Calculated properties

MACE-MPA-0 (machine-learned potential) run on tetragonal Hf4IrAuSi4 (P4/m) finished: bulk modulus B_0 = 157 GPa
r2SCAN meta-GGA run on orthorhombic Ti5TaRu6 (Immm), (001) facet, 6.5 Å thick film finished: mean nearest-neighbour distance = 2.619 Å, extent of the slab's atomic coordinates along the surface normal = 4.422 Å, minimum interatomic distance = 2.567 Å
PBEsol+SOC run on rhombohedral Cr3C2 (trichromium dicarbide) (R-3c), (0001) facet, 4.5 Å thick film finished: E_surf = 3.31 J m⁻²
r2SCAN+D3(BJ) run on orthorhombic Ca2CuO3 (dicalcium cuprate) (Immm), oxygen-site hydrogen (next to 1 Cu), with 6.67% hydrogen finished: N(E) within ~0.4 eV of E_F = 0.171 states/eV per atom
DFT (PBEsol) run on rhombohedral Ti3In2 (R-3m), (10-11) facet, 7.8 Å thick film finished: magnetic moment per atom = 0.25 μ_B/atom
DFT (PBEsol) run on tetragonal ordered Cd0.25Zn0.75O (I-42m) (remark: doubtful: the gap is so narrow that the bands may be inverted) finished: electron effective mass m* = 0.05 m_e
HSE06 hybrid DFT run on monoclinic SrTaF7 (P21/m) finished: lattice constant a = 4.936 Å, length of lattice vector b = 7.270 Å, cell parameter along the c axis = 6.774 Å, mass per unit volume = 5.503 g/cm3, mean nearest-neighbour distance = 2.011 Å, ∠(a, c) of the conventional cell = 94.45 degrees; vs measured: a = 4.875, b = 7.196, c = 6.722 Å (cell quoted from ICSD 417254, on the paper's own axes)
mTASK run on trigonal TiP2O6F2 (P-3m1), 2D sheet, 1L finished: theoretical E_g (direct) = 3.622 eV
r2SCAN meta-GGA run on orthorhombic NiCu5Al6 (Cmmm) finished: lattice constant a = 4.200 Å, length of lattice vector b = 12.58 Å, cell parameter along the c axis = 5.754 Å, mass per unit volume = 5.880 g/cm3, mean nearest-neighbour distance = 2.525 Å, minimum interatomic distance = 2.505 Å
r2SCAN+D4 run on Cu5Al (P-62m), (10-10) surface, 15.3 Å film finished: theoretical electronic band gap = 0.00 eV
r2SCAN meta-GGA run on orthorhombic Ag4CdHgBr8 (Amm2) finished: average volume per atom = 32.0 A^3/atom
DFT (PBEsol) run on NbW, (010) surface slab, film thickness ~11 Å, {100}-oriented with respect to the parent cubic axes, Ta in place of the outermost W finished: mean nearest-neighbour distance = 2.694 Å, thickness excluding van der Waals radii = 9.553 Å, separation between a replacement atom and the closest atom in the rest of the thin film = 2.647 Å